Computed values

formula	space group	case	method	remark	result	measured
W3S8O	Cmmm	at 8 GPa	r2SCAN	-	density of states within about 0.4 eV of the Fermi level 0.476 states/eV per atom	-
NiPt2B3	#12	-	r2SCAN	-	density of states within about 0.4 eV of the Fermi level 0.248 states/eV per atom; highest zone-centre vibration of the computed cell 754.2 cm⁻¹; energy of mixing from PtB and NiB in the R-3m structure -7.276 meV/atom	-
MgMo2O4	#227	-	LDA	-	density of states within about 0.4 eV of the Fermi level 0.473 states/eV per atom	-
ordered Pt5Sn0.5Ge0.5	#2	-	LDA	-	density of states within about 0.4 eV of the Fermi level 0.826 states/eV per atom	-
YAl3	R-3m	-	MS-B86bl	-	density of states within about 0.4 eV of the Fermi level 0.317 states/eV per atom	-
Co3NiSi8	#221	-	HISS	-	density of states within about 0.4 eV of the Fermi level 0.240 states/eV per atom	-
HgPbTeSe	#25	-	SCAN	-	density of states within about 0.4 eV of the Fermi level 0.160 states/eV per atom	-
SrCaPt2Ge2Si4	#38	-	optB88-vdW	-	density of states within about 0.4 eV of the Fermi level 0.315 states/eV per atom	-
Sn2Te2S	C2/m	-	r2SCAN+rVV10	-	density of states within about 0.4 eV of the Fermi level 0.406 states/eV per atom; highest zone-centre vibration of the computed cell 193.0 cm⁻¹	-
CaInSn4	#12	-	r2SCAN	doubtful: it relaxed to a cell whose proportions differ from the given one's by over 8%	density of states within about 0.4 eV of the Fermi level 0.416 states/eV per atom; highest zone-centre vibration of the computed cell 160.9 cm⁻¹	-
V3MoW	#63	-	HSEsol	-	density of states within about 0.4 eV of the Fermi level 0.800 states/eV per atom; energy of mixing from V3W2 and V3Mo2 in the I4/mmm structure 3.013 meV/atom	-
MgAlB4	P6/mmm	1 + 1 superlattice	WC	-	density of states within about 0.4 eV of the Fermi level 0.115 states/eV per atom	-
ScTi2Co3	#123	-	r2SCAN	-	density of states within about 0.4 eV of the Fermi level 0.902 states/eV per atom	-
W2Ta2S7Se	#156	-	r2SCAN+D3(BJ)	-	density of states within about 0.4 eV of the Fermi level 0.327 states/eV per atom	-
MgScCuAg3	R3m	-	LDA	-	density of states within about 0.4 eV of the Fermi level 0.549 states/eV per atom	-
Nb2PtAl3	#194	at the lattice parameters of Nb2NiAl3	r2SCAN	-	density of states within about 0.4 eV of the Fermi level 0.360 states/eV per atom	-
delta′-NbN	-	-	optB88-vdW	-	density of states within about 0.4 eV of the Fermi level 0.231 states/eV per atom	-
GdYIr3Ga	#160	-	PBEsol	-	density of states within about 0.4 eV of the Fermi level 0.637 states/eV per atom; spin polarisation near the Fermi level -0.37 %; highest zone-centre vibration of the computed cell 278.0 cm⁻¹; largest spin moment on one atom 6.970 μB; energy of mixing from Y2Ir3Ga and Gd2Ir3Ga in the R-3m structure 1.493 meV/atom	-
Zr2Mo	#69	-	HSEsol	-	density of states within about 0.4 eV of the Fermi level 1.074 states/eV per atom	-
TiMo3S5Se3	#156	at the lattice parameters of TiSn3S5Se3	PBEsol	-	density of states within about 0.4 eV of the Fermi level 1.039 states/eV per atom; largest spin moment on one atom 0.000 μB	-
perovskite YRuO3	-	biaxial ε∥ = +2.4%, (010) plane	PBEsol	-	density of states within about 0.4 eV of the Fermi level 0.591 states/eV per atom; spin polarisation near the Fermi level -28.01 %; largest spin moment on one atom 0.528 μB; energy relative to the unstrained cell 14.84 meV/atom; mean in-plane stress, positive in tension 8.608 GPa	unstrained YRuO3 (Pnma): ordered moment = 0.33 μB (for Ru, 1.7 K, neutron powder diffraction)
ordered Zn0.25Cd0.75O	#221	-	LDA	-	density of states within about 0.4 eV of the Fermi level 0.201 states/eV per atom	-
Y2AgF8	#12	-	mBEEF	-	density of states within about 0.4 eV of the Fermi level 0.231 states/eV per atom	-
Mg2ScWS5O	#1	-	r2SCAN+D3(BJ)-ATM	-	density of states within about 0.4 eV of the Fermi level 0.298 states/eV per atom; energy of mixing from Mg2ScWO6 and Mg2ScWS6 in the R3 structure 55.97 meV/atom	-
TaNb3V6Al2	R3m	-	PBEsol	-	density of states within about 0.4 eV of the Fermi level 1.064 states/eV per atom; shear modulus (Hill average) 72.93 GPa; Young's modulus (Hill average) 193.4 GPa; highest zone-centre vibration of the computed cell 460.0 cm⁻¹; energy of mixing from Nb2V3Al and Ta2V3Al in the R-3m structure 0.157 meV/atom; Poisson's ratio (Hill average) 0.326	-
AgCuSb	#129	-	TPSS	-	density of states within about 0.4 eV of the Fermi level 0.309 states/eV per atom	-
NiAlIn	#216	-	PBEsol	doubtful	density of states within about 0.4 eV of the Fermi level 0.399 states/eV per atom	-
MgSc2In3	#10	-	LDA	-	density of states within about 0.4 eV of the Fermi level 0.652 states/eV per atom	-
spinel MgTi2O4	-	uniaxial strain ε = -1% along [001]	PBEsol	-	density of states within about 0.4 eV of the Fermi level 0.571 states/eV per atom; energy relative to the unstrained cell 0.395 meV/atom; uniaxial stress, positive in tension -1.152 GPa	-
Ta5NbN6	#44	-	PBEsol	-	density of states within about 0.4 eV of the Fermi level 0.129 states/eV per atom; shear modulus (Hill average) 193.3 GPa; Young's modulus (Hill average) 484.7 GPa; Poisson's ratio (Hill average) 0.253; longitudinal speed of sound in a polycrystal 6.621 km/s; transverse speed of sound in a polycrystal 3.805 km/s	-
ZrMoS4	#6	-	M11-L	-	density of states within about 0.4 eV of the Fermi level 0.535 states/eV per atom	-
ZrTaSi	P4/nmm	-	HSE06	-	density of states within about 0.4 eV of the Fermi level 0.309 states/eV per atom	-